{"formula": "ScAlO3", "sg": "R3c", "xc": "MACE-MPA-0 (machine-learned potential)", "volume [Å³/atom]": 10.0, "observed": "ScAlO3 (Pnma): volume 9.30 Å³/atom (283 K, diffraction)"}